DFT results

According to PBE, FeCo3 (space group Pm-3m) has a largest site-resolved magnetic moment of 2.62 Bohr magnetons, a saturation magnetic polarisation Js of 1.94 T, a magnitude of the spin polarisation P at the Fermi energy of 67 % and an energetic preference for ferromagnetism over the lowest-lying alternative ordering of 92 meV per magnetic atom.
According to PBE, CsCr3S3 (space group P63/m) has a magnetic moment of 0.00 μ_B/atom.
At the HSE06 level, KZnSb (space group P-6m2) shows a calculated band gap of 1.19 eV.
According to PBE, Ce2Os3Ir (space group P63/mmc) has a D_calc of 15.59 g/cm³, an energy above the convex hull of competing phases of 22 meV/atom, a cohesive energy of the solid of 7.24 eV/atom and a density of states at the Fermi level of 1.28 per eV per atom.
At the r²SCAN level, Li2Sc2CS2 (space group R-3m) shows a magnetic moment of 0.00 μ_B/atom.
According to r2SCAN+U, MgMnTiO4 (space group Imma) has a calculated direct band gap of 2.15 eV.
According to PBEsol+DMFT at 600 K with a fixed double counting, Lu10Mn13C18 (space group I-43m) (double counting: fixed, kelvin: 600) has a magnetic-ion PDOS normalized to the total DOS at the poorer DMFT gap edge (0 when the gap is absent or determined by a wide band) of 0.0 % and an average long-lived magnetic moment of the Mn atoms from DMFT of 0.6 Bohr magnetons.
According to HSE06, KMgAl2P3 (space group P42/mmc) has a calculated band gap of 1.24 eV.
According to r²SCAN, CaMg3Se4 (space group P3m1) has a first-step mass loss due to Se release of 55.2 %.
At the r²SCAN level, BaSrZrSnO6 (space group F-43m) shows a formation energy per atom of -3.03 eV/atom.
According to r2SCAN+rVV10, CoCl2 (space group P-3m1) has a formation energy per atom of -1.04 eV/atom. In experiments on CoCl2 (R-3m), the formation enthalpy is -313 kJ/mol (298 K, assessed thermochemical data).
According to r2SCAN+rVV10, RbAgCl4 (space group I4/mcm) has a D_calc of 3.09 g/cm³, an energy above the convex hull of competing phases of 91 meV/atom and a cohesive energy of the solid of 2.62 eV/atom.